First-principles data

Calculations on monochlorosilane in Cmc2₁, #36 with optB86b-vdW yield a cell volume per atom of 16.6 Å3/atom.

With HSE, we obtain for praseodymium(III) oxide in R3̄c, #167 a cell volume per atom of 17.2 Å3/atom. Measurements on Pr2O3 (P321) find a volume of 15.40 Å³/atom (diffraction).

With r²SCAN, we obtain for Na₃Li₄Cu₂Cl₁₁ in P1̄, #2 a cell volume per atom of 21.3 Å3/atom.

Calculations on cesium manganate in Pnma, #62 with r²SCAN+U yield a cell volume per atom of 21.1 Å3/atom. In the lab, Cs2MnO4 (Pnma) shows a volume of 20.99 Å³/atom (diffraction).

With r²SCAN+U, we obtain for Na2HgMoF4 in I4/m a cell volume per atom of 18.9 Å3/atom.

Calculations on FeCl4 in Cmmm with r²SCAN+rVV10 yield a cell volume per atom of 22.9 Å3/atom.

With r²SCAN, we obtain for LaGaGe in P213 a cell volume per atom of 25.0 Å3/atom.

With PBE0, we obtain for thorium silicate in I4₁/a, #88 a cell volume per atom of 12.0 Å3/atom. In experiments on ThSiO4 (I41/amd), the volume is 13.43 Å³/atom (diffraction).